Cu7Ag (space group Fm-3m)
functional: r2SCAN+rVV10
N(E) within ~0.2 eV of E_F: 0.299 states/eV per atom

NbO (space group I-4m2)
functional: DFT (PBEsol)
N(E) within ~0.4 eV of E_F: 0.660 states/eV per atom

W2GaC (space group R3m)
functional: DFT (PBEsol)
bulk elastic modulus: 217 GPa

V2PdAuS4 (space group P312)
functional: DFT (PBEsol)
mean atomic volume: 15.6 Å^3/atom

Hf4AlCN4 (space group I4mm), constrained to the Hf4CrCN4 lattice
functional: MS0
N(E) within ~0.2 eV of E_F: 0.194 states/eV per atom

TiSn3S6Se2 (space group R-3m)
functional: DFT (PBEsol)
strong-absorption onset (α = 10 μm⁻¹): 1.061 eV
reflectance (589 nm): 32.91 %
real refractive index (589 nm): 3.243
k (589 nm): 1.153
real refractive index (193 nm): 1.718
k (193 nm): 2.277

C6H2B2Cl2O4 (space group P-1), external pressure of 4 GPa
functional: r2SCAN+D3(BJ)-ATM
remark: doubtful
harmonic average of the effective mass of holes over crystal directions: 1.279 m0

K2CdSnI6 (space group R3), biaxially strained by -1% in the (0001) plane
functional: DFT (PBEsol)
harmonic average of the effective mass of holes over crystal directions: 0.631 m0
energy relative to the unstrained structure: 0.732 meV per atom
average in-plane normal stress (+ tensile, − compressive): -0.265 GPa

C9H8BrNO (space group P-1)
functional: rVV10
mean atomic volume: 10.0 Å^3/atom
experiment: volume 10.67 Å³/atom (298 K, diffraction)

UNi4Zn (space group F-43m), biaxially strained by +0.8% in the (001) plane
functional: DFT (PBEsol)
mean atomic volume: 13.0 Å^3/atom

Y2AuPt3 (space group P4mm)
functional: DFT (PBEsol)
mean atomic volume: 19.1 Å^3/atom

TiCoSn (space group P-62m)
functional: PET-OMat-S (machine-learned potential)
elastic modulus C44: 89.98 GPa
ν_H: 0.323
polycrystalline longitudinal elastic wave velocity v_l: 5.267 km s⁻¹
transverse elastic wave velocity in the polycrystal: 2.694 km s⁻¹
θ_D from the mean sound velocity: 357.2 K

Pb3Hg4STe6 (space group R3m), on the lattice of Cd3Hg4STe6
functional: HSE06 hybrid DFT
remark: doubtful: a control may not isolate what it is meant to, or may not be quite as described
calculated bandgap energy: 0.35 eV

La2NiCu (space group P2_1/m)
functional: r2SCAN meta-GGA
lattice parameter a: 5.957 Å
cell length b: 4.469 Å
c-axis length: 7.668 Å
density ρ: 6.907 g/cm³
mean NN distance: 2.771 Å
lattice parameter β (conventional cell): 109.5 deg

Ta3WSi3 (space group R3m)
functional: r2SCAN meta-GGA
density ρ: 11.35 g/cm³
mean NN distance: 2.507 Å
lattice parameter a: 3.558 Å
c-axis length: 32.48 Å
mean distance between the silicon site and the 6 closest atoms: 2.526 Å

TaNb (space group I41/amd)
functional: WC
calculated bandgap energy: 0.00 eV